| Crystal | Symmetry | observed | Theory | Result |
|---|---|---|---|---|
| Sr3As4 | Fdd2, orthorhombic | - | phonons at Γ and the response to a field (r²SCAN) | static permittivity, as AMSET was given it 15.9; polar phonon's effective energy 19 meV |
| B2 IrSc | - | volume = 16.48 Å³/atom (diffraction) | r2SCAN | volume 16.6 Å³ per atom |
| Al2Ag2TeS3 | C2, monoclinic | - | r2SCAN | density 4.40 g/cm³; energy above competing phases 50 meV/atom; cohesive energy 3.77 eV/atom |
| Co3Cr4P6O24 | P-1, triclinic | - | r²SCAN+rVV10 | bulk modulus 149 GPa |
| MoNbO4 | Cmmm, orthorhombic | - | r2SCAN | calculated band gap 0.00 eV |
| wolframite-type scandium tantalate | - | - | AMSET without the carriers' screening of phonons (r²SCAN's bands fitted to HSE06's, with spin-orbit coupling) | mobility of holes at 600 K by AMSET 1 cm²/(V s); peak power factor with holes at 600 K by AMSET 4.6 μW/(cm K²); Seebeck coefficient with 10¹⁹ holes per cm³ at 600 K by AMSET 585 μV/K; peak figure of merit with holes at 600 K for an assumed lattice 0.26; mobility of holes at 600 K by AMSET along the second-best axis 1 cm²/(V s); rate at which polar phonons scatter holes in the pure crystal at 600 K 409.7 per ps |
| β-germanium nitride | - | - | DD-RSH-CAM with spin-orbit coupling | calculated band gap 4.33 eV |
| X2-scandium oxyorthosilicate | - | thermal conductivity = 2.41 W/(m K) (polycrystal, 295 K, hot disk), thermal conductivity = 7.5 W/(m K) (monoclinic C2/c, single crystal, 303 K, undoped) | r2SCAN | lattice thermal conductivity along a at 300 K by the Boltzmann equation in r2SCAN 4.02 W/(m K); lattice thermal conductivity along b at 300 K by the Boltzmann equation in r2SCAN 3.39 W/(m K); lattice thermal conductivity along c at 300 K by the Boltzmann equation in r2SCAN 3.41 W/(m K); free path beyond which half of the heat is carried at 300 K by the Boltzmann equation in r2SCAN 21.0 nm; mean lattice thermal conductivity with one isotope of each element at 300 K by the Boltzmann equation in r2SCAN 3.57 W/(m K); share of the heat-carrying phonons' scattering that is by four-phonon collisions at 300 K by the Boltzmann equation in r2SCAN 9.0 % |
| Gd3CuO6 | P-1 | - | HSE06, on the structure from r²SCAN+U, of the electrons alone, at long wavelengths | birefringence 0.381; refractive index 2.177 |
| Mg2Ge2As3P | C2 | - | r²SCANh | electronic permittivity 8.93; lowest optical vibration at Γ 85 cm⁻¹; highest vibration at Γ, with the longitudinal shift 388 cm⁻¹ |
| RhMg3La | P21/m, monoclinic | - | r2SCAN | magnetic moment 0.00 μB per atom |
| (110) Pb2Mg3Li surface | Pn-3m, cubic | - | r2SCAN | work function 3.62 eV |
| Cu2MgGeSe4 | I-4 | - | DD-RSH-CAM with spin-orbit coupling | calculated excess of the least direct gap over the band gap by DD-RSH-CAM 0.00 eV |
| Mg2Ca2As2O | C2/m, monoclinic | - | r2SCAN | density 3.48 g/cm³; energy above competing phases 167 meV/atom; cohesive energy 3.90 eV/atom |
| Ag2WSe4 | I-42m | - | vdW-DF-cx | formation energy -0.13 eV per atom |
| AlZn3Y4 | Pmmm, orthorhombic | - | r2SCAN | magnetic moment 0.00 μB per atom |